DFT results

r2SCAN0 gives galenobismutite (PbBi$_{2}$S$_{4}$) (remark: it relaxed far from the starting structure) a calculated band gap of 2.27 eV. In experiments on K3SmAs2S8 (C2/c), the volume is 27.49 Å³/atom (220 K, diffraction). GGA-PBEsol predicts that K3SmAs2S8 [C2/c] has a V/N of 27.4 Å3/atom. r2SCAN+rVV10, corrected for spin-orbit coupling gives iridarsenite (iridium diarsenide) a formation energy per atom of -0.55 eV/atom. B3LYP gives K$_{2}$AgIn$_{3}$Se$_{6}$ [C2/c, monoclinic] a calculated smallest direct band-gap energy E$_{g}$,dir of 2.19 eV. Experimentally, BaO (Fm-3m) has a smallest direct gap of 3.98 eV (NaCl type, single crystal, 2 K, direct gap at X point). QSGW predicts that NaCl-type baria (structure relaxed at the r²SCAN level) has a calculated smallest direct band-gap energy E$_{g}$,dir of 5.37 eV. Experiment gives As2O5 (P212121) a formation enthalpy of -924.9 kJ/mol. vdW-DF2 gives As2O5 [P212121] a formation energy per atom of -1.00 eV/atom. When Ge (Fd-3m) is measured, the refractive index is 4 (diamond, 300 K). r2SCAN+D3 gives diamond-cubic germanium [Fd$\bar{3}$m, cubic] (remark: of the electrons alone, at long wavelengths) an index of refraction of 4.11 and a birefringence Δn of 0.000. vdW-DF3-opt2 gives Cu2MgSiS4 [Pmn21] a formation energy per atom of -0.77 eV/atom. HSE06 hybrid DFT predicts that ferroelectric tin hexathiohypodiphosphate (remark: it relaxed far from the starting structure) has a calculated band gap of 2.92 eV. In experiments on Hf2Cu (I4/mmm), a = 3.17, c = 11.133 Å (diffraction). revPBE gives MoSi2-type Hf$_{2}$Cu [I4/mmm, tetragonal] a unit cell dimension a of 3.200 Å and a c of 11.280 Å. When Li2B4O7 (I41cd) is measured, the C33 is 54.2 GPa (single crystal, 298 K), the C44 is 57.3 GPa (tetragonal) and the C66 is 46.4 GPa (tetragonal). r2SCANh gives LB4 (Li$_{2}$B$_{4}$O$_{7}$) [I4$_{1}$cd, tetragonal] an elastic stiffness constant C$_{33}$ of 44.3 GPa, an elastic stiffness constant C$_{44}$ of 58.5 GPa and an elastic stiffness constant C$_{66}$ of 59.0 GPa. Experimentally, Pd2Ge (P-62m) has a = 6.67 Å (C22). revPBE+D3 predicts that Fe2P-type Pd$_{2}$Ge has a unit cell dimension a of 6.771 Å and a c of 3.289 Å.